Simulation summary

[SG4] orthorhombic Ba4TeSI2 (space group Cmmm): near-Fermi-level density of states (DOS, window half-width ≈ 0.4 eV) = 0.414 states/eV per atom
[optB88-vdW] LaYP2 (space group R-3m), Se substituting for P, 7.14% Se: near-Fermi-level density of states (DOS, window half-width ≈ 0.4 eV) = 0.136 states/eV per atom
[PET-OMat-S+D3(BJ) (machine-learned potential)] Zn5HgSe6 (space group P1): volume per atom = 21.3 Å³/atom
[HSE] hexagonal PbSiGe3O9 (space group P-6c2) (remark: doubtful: it includes the strain energy of another functional's geometry): ΔE_mix vs. P-6c2 PbSi4O9 and P-6c2 PbGe4O9 = 36.36 meV/atom
[GGA-PBEsol] tetragonal Hf4NiGe (space group I422): near-Fermi-level density of states (DOS, window half-width ≈ 0.4 eV) = 1.058 states/eV per atom, ΔE_mix vs. I4/mcm Hf2Ge and I4/mcm Hf2Ni = 48.94 meV/atom
[r²SCAN] monoclinic CaAgAuGeS4 (space group C2): D_calc = 4.916 g/cm^3, mean nearest-neighbour distance = 2.347 Å, average bond length from Ag to its 5 closest atoms = 2.747 Å, average bond length from Au to its 5 closest atoms = 2.793 Å
[OFR2] Sc5Pt4Sn (space group P4/mmm), Ti substituting for Sc (site 3 of 3), 1 in 20: near-Fermi-level density of states (DOS, window half-width ≈ 0.4 eV) = 0.688 states/eV per atom
[r²SCAN] monoclinic Na2Li2ZrO4 (space group C2/m), neutral vacancy on the Li sublattice, 27-atom supercell: average nearest-neighbor outward relaxation at the defect site = 0.127 Å, displacement d_max of the most displaced host atom = 0.164 Å
[LDA] CoPt (space group I41/amd): near-Fermi-level density of states (DOS, window half-width ≈ 0.2 eV) = 1.248 states/eV per atom, Fermi velocity averaged over the Fermi surface = 3.037 10⁵ m/s, near-E_F spin polarization = -45.12 %, largest local magnetic moment (spin contribution) = 1.693 Bohr magnetons; vs measured: CoPt (CuAuI type, P4/mmm): ordered moment 1.6 μB (for Co, atomically ordered)
[GGA-PBEsol] Ti3Fe2Pd, (110)-oriented film, ca. 8 Å thick, in the ordered crystal's own setting, outermost Fe sites occupied by Ru: mean nearest-neighbour distance = 2.535 Å, vertical height h between the lowest and highest atoms = 6.430 Å, shortest interatomic distance between a substituted site and the remainder of the film = 2.466 Å
[HSE] rhombohedral PtAgBi6 (11-20) surface (space group R-3), film thickness 3.5 Å (remark: doubtful: it includes the strain energy of another functional's geometry): surface energy per unit area = 0.39 J m-2
[r2SCAN+D3(BJ)-ATM] Sr2Pt2In (space group C2/c), (100) surface, 19.9 Å film (remark: doubtful: it includes the strain energy of another functional's geometry): surface energy per unit area = 1.01 J m-2
[rMS-RPBEl] tetragonal CrRh6Ga (space group P4/mmm): near-Fermi-level density of states (DOS, window half-width ≈ 0.4 eV) = 0.913 states/eV per atom, near-E_F spin polarization = 14.01 %, largest local magnetic moment (spin contribution) = 1.958 Bohr magnetons
[WC] trigonal MgPbSnSe3 (11-20) surface (space group P3m1), film thickness 6.2 Å: ionisation energy = 4.63 eV
[r2SCAN+D3(BJ)] HfPtS3Se, P incorporated on the Se sublattice in a sheet, with 16.7% phosphorus (remark: doubtful): ionisation energy = 6.43 eV
[rev-vdW-DF2] monoclinic Sn4SbAs3S2Te8 (space group Cm): heat of formation = -0.20 eV per atom
[GGA-PBEsol] rock-salt SnTe (space group Fm-3m), Bi incorporated on the Te sublattice, on 1 of 16 sublattice sites (remark: doubtful): ΔE_sub = 0.92 eV
[MS2] trigonal Ca2H3Br (space group P-3m1), neutral vacancy on the Br sublattice, vs. pure elements, 54 atoms/cell (remark: doubtful: it includes the strain energy of another functional's geometry): E_f = 4.14 eV
[PBEsol+D3(BJ)] Ba3Cu6SiGe2 (space group C2/m): near-Fermi-level density of states (DOS, window half-width ≈ 0.4 eV) = 0.439 states/eV per atom
[BLYP] trigonal NaGeBiTe3 (space group P3m1), neutral interstitial Bi, 24-atom supercell (remark: doubtful): cell spin magnetic moment = 0.001 Bohr magnetons, largest local magnetic moment (spin contribution) = 0.000 Bohr magnetons
[GAM] orthorhombic ordered Sc0.2Al0.8N (space group Immm): calculated band gap = 1.61 eV; vs measured: Sc0.2Al0.8N (alloy, P63mc): band gap 5.0 eV (film, absorption edge from spectroscopic ellipsometry)
[HSE] Hf2CrN3 (space group I4/mmm) (remark: doubtful: it includes the strain energy of another functional's geometry): heat of formation = -1.41 eV per atom
[HSE] Ca2Pt3Cu (space group R-3m), neutral Pt-on-Cu antisite, 24-atom cell, from the pure elements (remark: doubtful: it includes the strain energy of another functional's geometry): E_f = -0.53 eV
[HSE] cubic LuB12 (001) surface (space group Fm-3m), film thickness 7.4 Å: near-Fermi-level density of states (DOS, window half-width ≈ 0.2 eV) = 0.188 states/eV per atom